First-principles data

r2SCAN+rVV10 run on monoclinic sodium lithium thallium iodide (Na2Li3TlI6) (C2/m) finished: calculated bandgap energy = 3.10 eV
r2SCAN+rVV10 run on monoclinic yttrium platinum telluride (Y3PtTe) (P21/m) finished: ⟨q_Bader⟩(Y) = 1.37 e, ⟨q_Bader⟩(Pt) = -2.54 e, ⟨q_Bader⟩(Te) = -1.57 e
r²SCAN run on Pd6CuSn (P4/mmm) finished: palladium 4d density of states at the Fermi energy per eV per palladium atom = 0.80, copper 3d density of states at the Fermi energy per eV per copper atom = 0.33, tin 5s density of states at the Fermi energy per eV per tin atom = 0.20, tin 5p density of states at the Fermi energy per eV per tin atom = 0.24
r2SCAN+rVV10 run on monoclinic Cs2SnP2Se6 (P21/c) finished: enthalpy of formation = -0.72 eV per atom
r²SCAN run on Ba2CuTaS5 (Cmc21) finished: electric field gradient (EFG) V_zz at copper nuclei = -4.15 ×10²¹ V/m², EFG asymmetry (Cu) = 0.61, absolute value of the nuclear quadrupole coupling constant of copper = 22.1 MHz, max. NQR freq. (Cu) = 11.7 MHz, electric field gradient (EFG) V_zz at tantalum nuclei = -37.9 ×10²¹ V/m², EFG asymmetry (Ta) = 0.13
r2SCAN+rVV10 run on K3SbS3 (P213) finished: mean atomic volume = 29.5 Å³ per atom
r²SCAN run on Y3Mg3Zn2Al (P-62m) finished: interband imaginary permittivity ε″ at 0.5 eV = 68, interband imaginary permittivity ε″ at 0.75 eV = 31, interband imaginary permittivity ε″ at 1 eV = 30, interband imaginary permittivity ε″ at 1.25 eV = 36, interband imaginary permittivity ε″ at 1.5 eV = 28, interband imaginary permittivity ε″ at 2 eV = 23
r²SCAN run on tetragonal AgAl3As2Se2 (P-4m2) finished: valence-band hole effective mass within the ab plane = 0.92 m₀, m_h* (∥ c) = 1.8 m₀
r²SCAN run on tetragonal intermetallic LaCo4Sn6 (I-42m), Sn-119 Moessbauer spectrometry finished: site-averaged isomer shift δ_IS (CaSnO3 or SnO2 reference) = 1.90 mm/s
r²SCAN run on orthorhombic Ba3ReO5Cl2 (Cmcm) finished: electron DOS mass m_de = 8.2 m₀, effective density of states at the conduction band edge at 300 K = 5.9e+20 per cm³, splitting between the lowest CB and the next like-spin CB = 0.00 eV, effective mass of holes = 29 m₀, m_h* (DOS) = 14 m₀, N_V (300 K) = 1.3e+21 per cm³
r2SCAN+rVV10 run on monoclinic K2EuP2S7 (C2) finished: n(K 3p) per atom summed over filled states = 6.0, centroid of the occupied K 3p PDOS (E_F = 0) = -13.08 eV, n(Eu 5d) per atom summed over filled states = 1.7, n(Eu 4f) per atom summed over filled states = 6.5, centroid of the occupied Eu 4f PDOS (E_F = 0) = -0.88 eV, n(P 3p) per atom summed over filled states = 2.9
r2SCAN+U run on trigonal PbNiTeO6 (P-31c) finished: electric field gradient (EFG) V_zz at tellurium nuclei = 3.52 ×10²¹ V/m², EFG asymmetry (Te) = 0.00, electric field gradient (EFG) V_zz at oxygen nuclei = -13.1 ×10²¹ V/m², EFG asymmetry (O) = 0.54, absolute value of the nuclear quadrupole coupling constant of oxygen = 8.08 MHz, max. NQR freq. (O) = 2.31 MHz
r²SCAN run on CuBO2 (I-42d) finished: K/μ = 2.83, speed of sound (longitudinal) = 7.77 km s⁻¹, transverse sound velocity = 3.81 km s⁻¹, mean sound speed = 4.28 km s⁻¹, Θ_D = 636 K, minimum phonon thermal conductivity = 2.1 W m-1 K-1
r²SCAN run on monoclinic Y2SiO5 (P21/c) finished: energy separation between the two highest valence bands = 0.00 eV
r²SCAN run on NdGdCu2O2S2 (P4mm) finished: enthalpy of formation = -2.19 eV per atom
r2SCAN+rVV10 run on triclinic Sb6O5F8 (P1) finished: enthalpy of formation = -2.01 eV per atom
r²SCAN run on tetragonal barium palladium tin arsenide (Ba2Pd4SnAs3) (P-4m2) finished: interband imaginary permittivity ε″ at 0.5 eV = 79, interband imaginary permittivity ε″ at 0.75 eV = 36, interband imaginary permittivity ε″ at 1 eV = 22, interband imaginary permittivity ε″ at 1.25 eV = 20, interband imaginary permittivity ε″ at 1.5 eV = 14, interband imaginary permittivity ε″ at 2 eV = 8.1
r²SCAN run on orthorhombic intermetallic SrMgIr (Pnma) finished: plasma energy = 3.03 eV, square root of the mean-square Fermi velocity = 4.20 ×10⁵ m/s, product of electrical resistivity ρ and carrier mean free path λ = 24.4 ×10⁻¹⁶ Ω m², minimum unscreened plasma frequency = 2.74 eV, maximum plasma energy ħω_p = 3.32 eV, ρ_0λ along the best axis = 22.2 ×10⁻¹⁶ Ω m²
r²SCAN run on tetragonal vanadium cobalt antimonide (V4Co5Sb5) (I-4) finished: C16 = 0.6 GPa
r²SCAN run on orthorhombic intermetallic La2Cu5Ga (Cmcm) finished: n(Ga 4s) per atom summed over filled states = 1.3, centroid of the occupied Ga 4s PDOS (E_F = 0) = -6.23 eV, n(Ga 4p) per atom summed over filled states = 2.4, centroid of the occupied Ga 4p PDOS (E_F = 0) = -1.76 eV
HSE run on orthorhombic copper scandium sulfide (CuScS2) (Pnma) finished: calculated bandgap energy = 2.19 eV [lab value: CuScS2 (P3m1): band gap = 1.8 eV (optical absorption)]
r2SCAN+U run on orthorhombic strontium aluminum vanadium oxide (Sr2AlV11O22) (Amm2) finished: calculated direct gap E_g^dir = 0.39 eV
r2SCAN+U run on tetragonal manganese iron chromium oxide (MnFeCrO4) (P4122) finished: saturation magnetization = 0.46 T [lab value: MnFeCrO4 (spinel, Fd-3m): saturation moment per atom = 0.03 μB]
r2SCAN+SOC run on Y2Co3Si (R-3m) finished: spin magnetization = 0.34 T